DFT results

Q: What does r²SCAN give for Se substituting for Bi in hexagonal K3Bi (space group P63/mmc) (1 in 6)?
A: The unit-cell edge length a is 6.146 Å, the c-axis length is 10.96 Å, the average distance from the dopant site to its 11 nearest neighbors is 3.838 Å and the relative variation of the volume per atom is -0.845 %.

Q: What does GGA-PBEsol give for the (10-10) surface of C14 TiCr2 (space group P63/mmc) (8.4 Å film)?
A: The surface energy is 3.1 J m-2.

Q: What does GGA-PBEsol give for the neutral silicon vacancy (VSi) in Hf$_{4}$C$_{2}$SiGe (space group P$\bar{6}$m2, hexagonal) (supercell size: 32 atoms, reference: pure elements) (remark: doubtful)?
A: The formation energy E$_{f}$ is 2.4 eV.

Q: What does PBEsol+SOC give for the (110) facet of CsCl-type USb (d$_{slab}$ = 10.4 Å)?
A: The calculated bandgap energy is 0.0 eV.
When bulk USb (NaCl type, Fm-3m) is measured, the band gap is 0 eV (metallic, no gap).

Task: estimate the HSE result for the (100) facet of CoPt$_{4}$Cu$_{5}$ (space group P$\bar{1}$, triclinic) (d$_{slab}$ = 8.5 Å).
Answer: calculated bandgap energy 0.0 eV

Task: estimate the r2SCAN+rVV10 result for the (11-20) surface of ULa2O6 (space group P-3m1) (3.9 Å film).
Answer: calculated minimum vertical band gap 2.318 eV

Q: What does LDA give for a (001)-oriented film of Ca$_{3}$Ni$_{4}$In$_{4}$ (thickness ≈ 8 Å, indices referred to the ordered cell)?
A: The density of states N(E) averaged over approximately E$_{F}$ ± 0.2 eV is 0.762 states/eV per atom.

Task: estimate the GGA-PBEsol result for the (100) facet of SrAgZn$_{2}$In (space group Imm2, orthorhombic) (d$_{slab}$ = 4.3 Å).
Answer: E$_{vac}$ − E$_{F}$ 3.4 eV

Q: What does r²SCAN give for Ti$_{3}$NbGe$_{5}$Si$_{3}$ (space group P2, monoclinic)?
A: The density of states N(E) averaged over approximately E$_{F}$ ± 0.4 eV is 0.295 states/eV per atom.

Task: estimate the r2SCAN+rVV10 result for Zr$_{2}$CoGa (space group P2$_{1}$/m, monoclinic).
Answer: density of states N(E) averaged over approximately E$_{F}$ ± 0.2 eV 0.700 states/eV per atom

Q: What does LDA give for the (001) facet of CaGeO$_{3}$ perovskite (space group Pnma, orthorhombic) (d$_{slab}$ = 7.9 Å) (remark: doubtful: it includes the strain energy of another functional's geometry)?
A: The surface energy is 1.5 J m-2.

Task: estimate the GGA-PBEsol result for CaMgZnGe$_{2}$ (space group F222, orthorhombic).
Answer: unit-cell edge length a 5.980 Å, b-axis length 6.007 Å, c-axis length 11.25 Å, density 4.520 g/cm^3, mean nearest-neighbor separation 2.699 Å and average distance from Ca to its 16 nearest neighbors 3.384 Å

Q: What does GGA-PBEsol give for a neutral Al vacancy in In3Al2AsSb4 (space group C2) (30-atom cell, from the pure elements)?
A: The formation energy E$_{f}$ is 2.5 eV.

Task: estimate the AM05 result for a magnesium substitutional on gold (MgAu) in KAuSe (space group Cmcm, orthorhombic) (1/8 substitution).
Answer: calculated maximum gap around the Fermi energy 0.969 eV and calculated electronic gap between occupied and empty levels 0.000 eV

Q: What does HSEsol+SOC give for a (100)-oriented film of TaWMo (ca. 13 Å thick, outermost molybdenum exchanged for titanium)?
A: The calculated bandgap energy is 0.0 eV.

Q: What does GGA-PBEsol give for a silicon substitutional on phosphorus (SiP) (3-fold site) in CsCdInP$_{2}$ (space group C2/m, monoclinic) (1/12 substitution)?
A: The substitution energy E$_{sub}$ is 1.7 eV.

Q: What does GGA-PBEsol give for the (010) facet of Ba$_{2}$TiS$_{3}$Se (space group Immm, orthorhombic) (d$_{slab}$ = 12.2 Å)?
A: The ionization potential (IP) is 4.5 eV.

Task: estimate the PET-OMAD-S (machine-learned potential) result for AuPb$_{3}$ (space group I$\bar{4}$2m, tetragonal).
Answer: formation energy per atom 0.0 eV atom⁻¹
When it is measured, the formation enthalpy is -6.399 kJ/mol (298 K, drop solution calorimetry in liquid lead).

Task: estimate the rVV10 result for a neutral S vacancy (site 4 of 6) in Sn2S3Te (space group P3m1) (48-atom cell).
Answer: density of states N(E) averaged over approximately E$_{F}$ ± 0.4 eV 0.334 states/eV per atom

Task: estimate the HSE12s result for the (110) facet of full-Heusler NbNi$_{2}$Sn (d$_{slab}$ = 10.8 Å).
Answer: calculated bandgap energy 0.0 eV
As measured, bulk NbNi2Sn (Heusler, Fm-3m) has a band gap of 0 eV (a metal, no gap).

Q: What does r²SCAN give for the (0001) facet of Hf$_{6}$In$_{2}$N (space group P$\bar{3}$m1, trigonal) (d$_{slab}$ = 5.1 Å)?
A: The surface energy is 1.8 J m-2.

Q: What does GGA-PBEsol give for the neutral nickel vacancy (VNi) in Sr$_{3}$NiAg (space group P$\bar{1}$, triclinic) (supercell size: 30 atoms, reference: pure elements)?
A: The formation energy E$_{f}$ is 0.3 eV.

Q: What does GGA-PBEsol give for the (11$\bar{2}$0) facet of Au$_{2}$SbTe (space group R$\bar{3}$m, rhombohedral) (d$_{slab}$ = 8.1 Å)?
A: The surface energy is 0.6 J m-2.

Q: What does HSE give for Hg substituting for Au in FrAuSe (space group Cmcm) (12.5% Hg)?
A: The calculated electronic gap between occupied and empty levels is 0.972 eV, the total magnetization of the cell is 1 μ_B and the largest atomic spin magnetic moment is 0.214 μ_B.

Q: What does vdW-DF-C09 give for a two-dimensional structure of GaAlSe$_{3}$ (space group C2/m, monoclinic) (thickness 1 layer)?
A: The conduction band minimum below the vacuum level is 4.4 eV.

Task: estimate the r²SCAN result for the neutral rhenium vacancy (VRe) (4-fold site) in Mo$_{2}$Re$_{2}$S$_{5}$Te$_{3}$ (space group Pm, monoclinic) (cell size N$_{atoms}$ = 48).
Answer: density of states N(E) averaged over approximately E$_{F}$ ± 0.4 eV 0.337 states/eV per atom

Q: What does r²SCAN give for a lutetium substitutional on titanium (LuTi) (site 2 of 2) in D024 TiPt$_{3}$ (space group P6$_{3}$/mmc, hexagonal) (1/8 substitution)?
A: The unit-cell edge length a is 5.577 Å, the c-axis length is 9.066 Å, the average distance from the dopant site to its 12 nearest neighbors is 2.826 Å and the relative variation of the volume per atom is 1.257 %.

Task: estimate the HSE result for Cd$_{4}$SiGe$_{3}$P$_{4}$As$_{4}$ (space group P1, triclinic).
Answer: average distance from Ge to its 4 nearest neighbors 2.386 Å

Q: What does HSE06+D3 give for a two-dimensional structure of HfSe$_{3}$ (space group P2$_{1}$/m, monoclinic) (2-layer-thick film)?
A: The calculated minimum vertical band gap is 1.361 eV.

Task: estimate the GGA-PBEsol result for a lanthanum substitutional on barium (LaBa) in BaCaZnSe$_{3}$ (space group Cmcm, orthorhombic) (1/6 substitution).
Answer: substitution energy E$_{sub}$ 1.0 eV

Q: What does HSE give for a neutral N vacancy (site 1 of 4) in In5AlN4As2 (space group P3m1) (36-atom cell, from the pure elements) (remark: doubtful: it includes the strain energy of another functional's geometry)?
A: The formation energy E$_{f}$ is 0.8 eV.

Q: What does HSE give for Au substituting for Pd in SrCa2Pd2 (space group P4/mbm) (1 in 12)?
A: The density of states N(E) averaged over approximately E$_{F}$ ± 0.4 eV is 0.374 states/eV per atom.